{"compound": "monoclinic Co2Fe5", "space_group": "C2/m", "method": "EAM (force field)", "Hill-averaged shear modulus GH [GPa]": 73.85, "modulus of elasticity (Hill average) [GPa]": 195.0, "Poisson's ratio (Voigt–Reuss–Hill average)": 0.320, "polycrystalline longitudinal sound velocity [km s⁻¹]": 5.838, "vt (polycrystal) [km s⁻¹]": 3.004, "Debye temperature from elastic constants [K]": 443.6}
{"compound": "orthorhombic Ti3NbSi2Ge2", "space_group": "Pmmm", "method": "PET-OMat-S (machine-learned potential)", "Hill-averaged shear modulus GH [GPa]": 41.12, "modulus of elasticity (Hill average) [GPa]": 111.3}
{"compound": "monoclinic Ga5P2AsSb2", "space_group": "Cm", "method": "SevenNet-0 (machine-learned potential)", "Hill-averaged shear modulus GH [GPa]": 21.93, "modulus of elasticity (Hill average) [GPa]": 57.93, "Poisson's ratio (Voigt–Reuss–Hill average)": 0.321, "Vickers hardness HV from an empirical formula [GPa]": 3.311, "polycrystalline longitudinal sound velocity [km s⁻¹]": 4.100, "vt (polycrystal) [km s⁻¹]": 2.106}
{"compound": "trigonal Hg2MgSeTe2", "space_group": "P3m1", "method": "DFT-r2SCAN", "Hill-averaged shear modulus GH [GPa]": 13.20, "modulus of elasticity (Hill average) [GPa]": 35.82, "stiffness matrix element C11 [GPa]": 63.43, "stiffness matrix element C12 [GPa]": 33.64, "stiffness matrix element C13 [GPa]": 28.39, "stiffness matrix element C33 [GPa]": 67.61}
{"compound": "monoclinic CuAuRb2O2", "space_group": "C2/m", "method": "DFT-PBEsol", "Hill-averaged shear modulus GH [GPa]": 7.53, "modulus of elasticity (Hill average) [GPa]": 20.16, "Poisson's ratio (Voigt–Reuss–Hill average)": 0.339, "polycrystalline longitudinal sound velocity [km s⁻¹]": 2.460, "vt (polycrystal) [km s⁻¹]": 1.215}
{"compound": "AgGaS2", "space_group": "I-42d", "system": "on the lattice of AgGaSe2", "method": "MACE-MPA-0 (machine-learned potential)", "Hill-averaged shear modulus GH [GPa]": 18.55, "modulus of elasticity (Hill average) [GPa]": 45.26, "stiffness matrix element C11 [GPa]": 47.93, "stiffness matrix element C12 [GPa]": 18.93, "stiffness matrix element C13 [GPa]": 16.70, "stiffness matrix element C33 [GPa]": 42.70, "expt.": "unstrained AgGaS2 (I-42d): shear modulus = 19 GPa, Young's modulus = 52 GPa; unstrained AgGaS2 (chalcopyrite, I-42d): C11 = 87.9 GPa (Brillouin scattering); unstrained AgGaS2 (tetragonal, I-42d): C12 = 58.4 GPa (single crystal, 298 K), C13 = 59.2 GPa (single crystal, 298 K), C33 = 75.8 GPa (single crystal, 298 K)"}
{"compound": "diamond cubic Si", "method": "DFT (LDA)", "Hill-averaged shear modulus GH [GPa]": 65.90, "modulus of elasticity (Hill average) [GPa]": 161.1, "relative energy vs. the C2/m polymorph [meV/atom]": -80.21, "Poisson's ratio (Voigt–Reuss–Hill average)": 0.223, "Vickers hardness HV from an empirical formula [GPa]": 9.951, "expt.": "shear modulus = 65.97 GPa (298 K), Young's modulus = 170 GPa (single crystal, bulk value), Poisson's ratio = 0.28 (cubic), Vickers hardness = 12 GPa"}
{"compound": "trigonal AlInScN3", "space_group": "P3m1", "method": "PET-OMat-S (machine-learned potential)", "Hill-averaged shear modulus GH [GPa]": 114.5, "modulus of elasticity (Hill average) [GPa]": 286.7, "stiffness matrix element C11 [GPa]": 360.5, "stiffness matrix element C12 [GPa]": 128.8, "stiffness matrix element C13 [GPa]": 84.15, "stiffness matrix element C33 [GPa]": 415.4}
{"compound": "monoclinic ZnMg5Se6", "space_group": "C2/m", "method": "DFT-PBEsol", "Hill-averaged shear modulus GH [GPa]": 42.54, "modulus of elasticity (Hill average) [GPa]": 105.5, "Poisson's ratio (Voigt–Reuss–Hill average)": 0.240, "polycrystalline longitudinal sound velocity [km s⁻¹]": 5.207, "vt (polycrystal) [km s⁻¹]": 3.045}
{"compound": "trigonal SiGe", "space_group": "P-3m1", "method": "DFT-PBE", "Hill-averaged shear modulus GH [GPa]": 53.65, "modulus of elasticity (Hill average) [GPa]": 129.5, "stiffness matrix element C11 [GPa]": 153.4, "stiffness matrix element C12 [GPa]": 40.28, "stiffness matrix element C13 [GPa]": 24.97, "stiffness matrix element C33 [GPa]": 175.3}
{"compound": "tetragonal NbZr2HfO8", "space_group": "P-4m2", "method": "SevenNet-0 (machine-learned potential)", "Hill-averaged shear modulus GH [GPa]": 32.49, "modulus of elasticity (Hill average) [GPa]": 91.23, "stiffness matrix element C11 [GPa]": 307.2, "stiffness matrix element C12 [GPa]": 204.9, "stiffness matrix element C13 [GPa]": 64.90, "stiffness matrix element C33 [GPa]": 217.4}
{"compound": "alpha-Sn", "space_group": "Fd-3m", "method": "DFT-PBEsol", "Hill-averaged shear modulus GH [GPa]": 22.01, "modulus of elasticity (Hill average) [GPa]": 56.32, "stiffness matrix element C11 [GPa]": 63.29, "stiffness matrix element C12 [GPa]": 32.14, "stiffness matrix element C44 [GPa]": 27.75, "Poisson's ratio (Voigt–Reuss–Hill average)": 0.279, "expt.": "C11 = 69 GPa (semiconducting form), C12 = 29 GPa (diamond), C44 = 36.2 GPa (inelastic neutron scattering); Sn (tetragonal, I41/amd): shear modulus = 18 GPa (298 K), Poisson's ratio = 0.33 (298 K); Sn (β (tetragonal), I41/amd): Young's modulus = 44 GPa"}